Calculated properties

[r2SCAN] RbCaH3 (Pm-3m): calculated band gap = 3.77 eV
[r2SCAN] anti-NiAs-type niobium nitride: atomic volume = 10.6 Å³/atom; vs measured: volume 10.55 Å³/atom (diffraction)
[PBEsol] In2TeSe2 (Cc): ρ_calc = 5.51 g cm⁻³
[a calculation of effective masses (r²SCAN on HSE06's structure, without spin-orbit coupling)] AgLu2CuSe4 (silver lutetium copper selenide) (P3m1, No. 156): ⟨mh*⟩ = 0.727 m_e, DOS effective mass of electrons mde = 4.001 m_e, effective electron mass mn* in the direction of lowest mass = 0.481 m_e, energy separation to the next conduction band at the CBM = 0.23 eV, hole DOS mass = 1.321 m_e, smallest principal effective mass of holes = 0.573 m_e
[r2SCAN] LiSn2S4 (lithium tin sulfide) (C2/m, No. 12): E_form = -0.65 eV per atom
[HSE06] K2PbGeI6 (Pc, No. 7): calculated smallest direct band-gap energy Eg,dir = 2.52 eV
[optB86b-vdW] TlF (thallium fluoride) (P213, No. 198): total magnetic moment per atom = 0.00 μB/atom
[r²SCAN+rVV10] Nb4C2PCl2 (R3m): total magnetic moment per atom = 0.00 μB/atom
[Boltzmann equation in r²SCAN] TlGaBr2F2 (P4/mmm, No. 123), temperature: 300: mean κ_lat at T = 300 K obtained by solving the phonon Boltzmann equation with r2SCAN force constants = 1.55 W/mK
[r²SCAN+rVV10] CuAuI2 (copper gold iodide) (Cccm, No. 66): minimum optical phonon frequency at q = 0 = 16 cm⁻¹, maximum zone-center phonon frequency with LO-TO splitting = 209 cm⁻¹
[r2SCAN] NaCdSb (sodium cadmium antimonide) (Pnma, No. 62): atomic volume = 26.9 Å³/atom
[r2SCAN] SrGaAlO4 (strontium gallium aluminum oxide) (P21, No. 4): total magnetic moment per atom = 0.00 μB/atom
[DD-r²SCANH with spin-orbit coupling] Zn2Mo3O8 (P63mc): calculated band gap = 3.16 eV; vs measured: band gap 1.75 eV (polar hexagonal A2Mo3O8 (kamiokite type), single crystal, optical transmittance)
[a fit to the RPA's screening (on r²SCAN's bands)] C6H4O4N4 (P-1, No. 2): range-separation parameter μ = 1.30 Å⁻¹
[r2SCAN] CuBeAlTe3 (copper beryllium aluminum telluride) (I-42d, No. 122): high-frequency dielectric constant = 7.93, minimum optical phonon frequency at q = 0 = 45 cm⁻¹, maximum zone-center phonon frequency with LO-TO splitting = 470 cm⁻¹
[r²SCAN+rVV10] NaCaTaS4 (sodium calcium tantalum sulfide) (Pnma, No. 62): calculated Kane parameter Ep for the transition across the lowest direct bandgap = 0.31 eV
[r2SCAN] cubic cesium calcium bromide (remark: without LO-TO splitting): highest phonon wavenumber at q = 0 (without LO–TO splitting) = 204 cm⁻¹
[r2SCAN] NaAgBr2 (Pmmn): atomic volume = 30.3 Å³/atom
[r2SCAN] monoclinic indium monoselenide: electronic contribution to the dielectric constant from r2SCAN = 9.92; vs measured: InSe (phase not stated): electronic permittivity 4.9 (along c)
[r²SCAN+rVV10] Yb-Bi compound YbBi2 (Cmcm, No. 63): ρ_calc = 11.19 g cm⁻³, signed distance to the hull of all other phases (positive above) = -31 meV atom⁻¹, atomization energy per atom = 3.10 eV per atom, Fermi-level density of states = 0.53 per eV per atom
[r²SCAN, for the best-conducting or the mean polarisation] KCa7 (Fm-3m): lowest plasmon energy (best-conducting or mean polarization) = 3.93 eV
[DD-r²SCANH] Ca(ClO2)2 (calcium chlorite) (C2, No. 5): Eg^dir − Eg (DD-r2SCANH) = 0.15 eV
[r²SCAN+rVV10 with independent particles and HSE06's gap, at 589 nm] KScO2 (potassium scandium oxide) (R-3m, No. 166): optical birefringence at λ = 589 nm (provided ħω is below the direct bandgap) = 0.087, refractive index n at 589 nm (below the direct band gap) = 1.88
[r2SCAN] Ca2AcHF6 (Imm2, No. 44): pressure derivative of the highest zone-centre vibrational frequency = 12.91 cm⁻¹ per GPa, −∂ln ω/∂ln V of the highest-frequency phonon at Γ = 1.18, frequency–pressure slope of the highest-lying Raman line = 12.91 cm⁻¹ per GPa, min. mode Gruneisen parameter at Γ (wavenumbers over 50 cm⁻¹) = 1.08, bulk modulus under hydrostatic pressure = 94 GPa, maximum phonon frequency ω_max at the Gamma point (no NAC) = 1033 cm⁻¹